[r²SCAN+rVV10 shifted to the HSE06 gap] monoclinic Cu2SrCs2Cl6 (C2/m): direct-transition absorption onset at α = 1 × 10⁴ cm⁻¹ = 4.43 eV, computed optical absorption onset relative to Eg = 0.20 eV, direct-transition absorption onset at α = 10 × 10⁴ cm⁻¹ = 5.05 eV, linear absorption coefficient (direct transitions, 589 nm) = 0.00 per μm, theoretical maximum power conversion efficiency of a 0.5 μm thick solar cell from direct absorption = 0.0 %
[r²SCAN+rVV10] triclinic C18H18CuN8O16 (P-1): N 2p orbital occupancy per atom = 2.1, mean energy of the filled nitrogen 2p states measured from the valence band edge = -7.15 eV, H 1s orbital occupancy per atom = 0.6, mean energy of the filled hydrogen 1s states measured from the valence band edge = -5.40 eV
[r²SCAN+rVV10] monoclinic Al2Cu2Te3Se (C2): effective mass of electrons = 0.20 m₀
[r2SCAN meta-GGA] SrCuZnF6 (C2): ratio of bulk modulus to shear modulus = 2.28, longitudinal sound velocity = 4.51 km/s, S-wave velocity VS = 2.37 km/s, average sound speed v_avg = 2.65 km/s, Debye characteristic temperature = 330 K, theoretical minimum κL = 0.90 W/(m·K)
[r²SCAN+rVV10] monoclinic SbPO4 (antimony(III) phosphate) (P2_1/m): electric field gradient Vzz at Sb = -34.8 ×10²¹ V/m², EFG asymmetry parameter η at the Sb site = 0.01, modulus of the antimony nuclear quadrupole coupling e²Qq/h = 456 MHz, max. NQR freq. (Sb) = 137 MHz, electric field gradient Vzz at P = 2.07 ×10²¹ V/m², EFG asymmetry parameter η at the P site = 0.47
[r2SCAN meta-GGA] orthorhombic Zn2PtMgLa (Imm2): modulus of the magnesium nuclear quadrupole coupling e²Qq/h = 4.16 MHz, max. NQR freq. (Mg) = 1.12 MHz
[r2SCAN meta-GGA] CrCo2ZnC (P4/mmm): ρ × λ (worst axis) = 24.5 ×10⁻¹⁶ Ω m², transport spin polarization = -26 %
[r2SCAN meta-GGA] kieserite-type MgSeO4·H2O (C2/c): elastic stiffness constant C44 = 26.9 GPa, elastic stiffness constant C55 = 40.0 GPa, elastic stiffness constant C66 = 23.4 GPa, elastic stiffness constant C15 = -23.7 GPa, elastic stiffness constant C25 = -8.5 GPa, elastic stiffness constant C35 = -9.6 GPa
[r²SCAN+rVV10] monoclinic C14H14CuIN2O2 (Pc): ΔEf = -0.14 eV/atom
[r²SCAN+U] rhombohedral PbMoB2O6 (R-3): E_above_hull = 42 meV/atom, calculated density = 5.84 g cm⁻³, formation energy with SOC = -2.190 eV/atom
[r²SCAN+U] rhombohedral VNb6In2Cl18 (R-3): magnetic moment per atom = 0.11 Bohr magnetons per atom
[r2SCAN meta-GGA] Ta4AuGaC2 (P-6m2): CIE 1976 lightness = 78, a* coordinate in CIELAB color space = -1, color parameter b* = 7, chroma C* = 7
[r2SCAN meta-GGA] Pd12In3Ga (P4/mmm): CIE 1976 lightness = 85, a* coordinate in CIELAB color space = -1, color parameter b* = 6, chroma C* = 6
[r²SCAN shifted to the HSE06 gap + spin-orbit coupling] sillenite-type bismuth silicon oxide: refractive index extrapolated to infinite wavelength = 2.37, ε_inf = 5.60, real refractive index (589 nm) = 2.48, νd = 15, direct-transition absorption onset at α = 1 × 10⁴ cm⁻¹ = 3.47 eV, computed optical absorption onset relative to Eg = 0.22 eV; vs observed: refractive index 2.53 (at 633 nm), electronic permittivity 5.7 (long-wavelength limit of the refractive index squared)
[r2SCAN meta-GGA] rhombohedral RhSrF6 (R-3): minimum Rh–F interatomic distance = 1.91 Å, minimum Sr–F interatomic distance = 2.44 Å
[r²SCAN+U+rVV10 shifted to the HSE06 gap] Cs2MgMnBr6 (R-3m): refractive index extrapolated to infinite wavelength = 1.83, ε_inf = 3.35, real refractive index (589 nm) = 1.87, Δn(λ → ∞) = 0.006, birefringence Δn at 589 nm = 0.006, νd = 32
[r²SCAN+rVV10] tetragonal La5GeSe4 (I4/m): ρ × λ (worst axis) = 20.6 ×10⁻¹⁶ Ω m²
[r2SCAN meta-GGA] tetragonal Ca3Rb4F10 (I4/mmm): minimum Ca–F interatomic distance = 2.22 Å, minimum Rb–F interatomic distance = 2.71 Å
[r²SCAN+U] orthorhombic GaMnCa2O5 (Pnma): N_3d(EF) of Ca in states/(eV·Ca atom) = 0.002, N_3d(EF) of Mn in states/(eV·Mn atom) = 0.23, N_4s(EF) of Ga in states/(eV·Ga atom) = 0.001, N_4p(EF) of Ga in states/(eV·Ga atom) = 0.004, N_2p(EF) of O in states/(eV·O atom) = 0.048
[r2SCAN meta-GGA] orthorhombic WBa3N4 (Pnma): Ba 5p orbital occupancy per atom = 5.9, mean energy of the filled barium 5p states measured from the valence band edge = -12.19 eV, W 5d orbital occupancy per atom = 3.9, mean energy of the filled tungsten 5d states measured from the valence band edge = -3.02 eV, N 2p orbital occupancy per atom = 4.4, mean energy of the filled nitrogen 2p states measured from the valence band edge = -1.67 eV
[HSE06 hybrid DFT] monoclinic Li6HoB3O9 (P2_1/c) (remark: 4f levels left out): computed minimum vertical gap between the valence and conduction bands = 6.59 eV
[r²SCAN+rVV10] rhombohedral MoTa4Se10 (R3m): magnetic moment per atom = 0.19 Bohr magnetons per atom
[r²SCAN+rVV10] Y2AsTe (P63/mmc): compression modulus = 76 GPa
[r2SCAN meta-GGA] LiEuCo4P4 (P4/mmm): ΔEf = -0.76 eV/atom
[r2SCAN meta-GGA] Ba4Cu3Ga (Pmm2): volume per atom = 32.5 Å³/atom
[r²SCAN+rVV10] tetragonal Ga2AgSe4 (I-4): ρ × λ (worst axis) = 38.4 ×10⁻¹⁶ Ω m², transport spin polarization = -30 %
[HSE06 hybrid DFT] orthorhombic V2NaO5 (Pmn2_1): computed minimum vertical gap between the valence and conduction bands = 2.21 eV; vs observed: V2NaO5 (Pmmn): optical gap 0.9 eV (single crystal, 300 K, ellipsometry)
[r2SCAN meta-GGA] monoclinic AlPd3Mn2 (P2/m): electric field gradient Vzz at Mn = -1.61 ×10²¹ V/m², EFG asymmetry parameter η at the Mn site = 0.78, modulus of the manganese nuclear quadrupole coupling e²Qq/h = 12.8 MHz, max. NQR freq. (Mn) = 3.52 MHz, electric field gradient Vzz at Al = -0.95 ×10²¹ V/m², EFG asymmetry parameter η at the Al site = 0.11
[r2SCAN meta-GGA] Rh2VSi (I4/mmm): ΔEf = -0.68 eV/atom
[r2SCAN meta-GGA] orthorhombic Ga4RuNiY2 (Amm2): ΔEf = -0.64 eV/atom
[r²SCAN+rVV10] orthorhombic Ce2K2S5 (Cmce): hole effective mass along the b axis = 1.0 m₀, c-axis hole effective mass = 1.1 m₀
[r²SCAN+U] orthorhombic Ba4Mn3O10B (Amm2): mean Bader charge on barium atoms = 1.57 e, mean Bader charge on manganese atoms = 1.77 e, mean Bader charge on boron atoms = 2.38 e, mean Bader charge on oxygen atoms = -1.40 e